Simulation summary

Q: What does HSE06 give for tetragonal Ra2Cu2AmNbO8 in P4/mmm?
A: The calculated minimum vertical gap between the valence and conduction bands is 1.64 eV.

Task: estimate the HSE06 result for tetragonal AgBiS2 (silver bismuth sulfide) in I41/amd.
Answer: calculated minimum vertical gap between the valence and conduction bands 0.87 eV and bandgap calculated with spin–orbit coupling (SOC) 0.00 eV
Measurements on AgBiS2 (alloy, Fm-3m) find a band gap of 0.98 eV (295 K, UV-Vis-NIR absorption).

Q: What does HSE06 give for monoclinic Tl2YUSe4 in P2/m?
A: The calculated minimum vertical gap between the valence and conduction bands is 1.01 eV.

Task: estimate the r2SCAN+rVV10 result for Cs2NaNdBr6 in Fm-3m (remark: 4f levels left out).
Answer: calculated minimum vertical gap between the valence and conduction bands 4.58 eV

Task: estimate the HSE06 result for Fr2YbCl4 in I4/mmm.
Answer: calculated minimum vertical gap between the valence and conduction bands 2.47 eV, bandgap calculated with spin–orbit coupling (SOC) 1.84 eV and calculated direct band gap with SOC 1.84 eV

Q: What does HSE06 give for C28H40B2N8Ni in P-1?
A: The calculated minimum vertical gap between the valence and conduction bands is 4.70 eV and the bandgap calculated with spin–orbit coupling (SOC) is 4.65 eV.

Q: What does HSE06 give for monoclinic Sr2BN2I in P21/m?
A: The calculated minimum vertical gap between the valence and conduction bands is 3.79 eV, the bandgap calculated with spin–orbit coupling (SOC) is 3.64 eV and the calculated direct band gap with SOC is 3.79 eV.

Q: What does HSE06 give for C15H13NO in Cc?
A: The calculated minimum vertical gap between the valence and conduction bands is 3.94 eV and the bandgap calculated with spin–orbit coupling (SOC) is 3.63 eV.

Task: estimate the HSE06 result for rhombohedral In6WO12 in R-3.
Answer: calculated minimum vertical gap between the valence and conduction bands 3.72 eV, bandgap calculated with spin–orbit coupling (SOC) 3.70 eV and calculated direct band gap with SOC 3.72 eV

Q: What does HSE06 give for rhombohedral ZnIn2GeO6 in R3?
A: The calculated minimum vertical gap between the valence and conduction bands is 3.35 eV and the bandgap calculated with spin–orbit coupling (SOC) is 3.23 eV.

Task: estimate the HSE06 result for monoclinic K3NaHf2S6 in C2/m.
Answer: calculated minimum vertical gap between the valence and conduction bands 3.39 eV, bandgap calculated with spin–orbit coupling (SOC) 3.15 eV and calculated direct band gap with SOC 3.38 eV

Q: What does r2SCAN+rVV10 give for monoclinic Rb3Tl2Br5 in C2/m?
A: The calculated minimum vertical gap between the valence and conduction bands is 3.71 eV and the bandgap calculated with spin–orbit coupling (SOC) is 3.37 eV.